MACE-MPA-0 (machine-learned potential) gives LaAs2O4Br (P4/mmm, No. 123) (remark: without LO-TO splitting) a highest zone-center phonon of 475 cm⁻¹.

MACE-MPA-0 (machine-learned potential) gives K2SbBr5 (C2) (remark: without LO-TO splitting) a highest zone-center phonon of 164 cm⁻¹.

r2SCAN gives K2ThPbSeS3 (Pm) (remark: without LO-TO splitting) a highest zone-center phonon of 273 cm⁻¹.

PBEsol+D3(BJ) predicts that Rb2AuH5 (I4mm, No. 107) ((001) in-plane biaxial strain of +3.6%) (remark: without LO-TO splitting) has a highest zone-center phonon of 2026 cm⁻¹.

PBEsol gives hafnium zirconate (Cmmm, No. 65) (P = 9 GPa) (remark: without LO-TO splitting) a highest zone-center phonon of 830 cm⁻¹.

PBEsol gives BaPt2In (R-3m, No. 166) (remark: without LO-TO splitting) a highest zone-center phonon of 189 cm⁻¹.

r2SCAN+D3(BJ) predicts that tetragonal CHN (I4mm) (remark: without LO-TO splitting) has a highest zone-center phonon of 3204 cm⁻¹.

HSE06 predicts that ZrCoCuZn (F-43m, No. 216) (remark: without LO-TO splitting) has a highest zone-center phonon of 233 cm⁻¹.

r2SCAN gives Mo2Co3Cu (R-3m) (remark: doubtful: the cells may be in different spin or electronic states, so their differences needn't come from the stated change; without LO-TO splitting) a highest zone-center phonon of 407 cm⁻¹.

PBEsol predicts that PdCoO2 delafossite (remark: without LO-TO splitting) has a highest zone-center phonon of 689 cm⁻¹. Experiment gives it a highest zone-centre phonon of 730 cm⁻¹ (delafossite, single crystal).

PBEsol gives Ge5SSe2Te2 (R3m) (remark: without LO-TO splitting) a highest zone-center phonon of 228 cm⁻¹.

PBEsol predicts that BeCd4SeTe4 (Imm2, No. 44) (remark: without LO-TO splitting) has a highest zone-center phonon of 412 cm⁻¹.